DFT results

V$_3$Re$_4$Si in Im$\bar{3}$m, no. 229 by anisotropic Eliashberg theory in PBEsol -> superconducting transition temperature from anisotropic Eliashberg theory 0.0 K
PrBr$_3$ in P6$_3$/m, no. 176 by r2SCAN+rVV10 -> volume per atom 30.3 Å3/atom; vs observed: volume 29.59 Å³/atom (diffraction)
Sr(N3)2 in C2/m by r²SCAN -> magnetization M 0.00 μB per atom
CsZnSiTe3 in C2/m by r2SCAN+rVV10 -> calculated bandgap 1.48 eV
SrGaAl in P$\bar{6}$m2, no. 187 by PBEsol -> intrinsic resistivity at 300 K 32.3 μΩ cm
Po$_2$O$_3$(CO$_3$) in Cmc2$_1$, no. 36 by r²SCAN -> electronic contribution to the dielectric constant 4.65
Fe$_3$Se$_2$S$_4$ in P2$_1$/c, no. 14 by HSE06 -> calculated bandgap 1.99 eV
Ti$_3$CdN in Pm$\bar{3}$m, no. 221 by PBEsol -> ΔE$_f$ -0.92 eV per atom